First-principles data

Crystal, Space group, Theory, Volume [Å3/atom], lab value
Sn₅SbTe₄, I4/m, r²SCAN+rVV10, 30.8, -
diamond cubic Si, Fd-3m, DFT (r2SCAN), 20.2, "volume = 20.02 Å³/atom (298 K, diffraction)"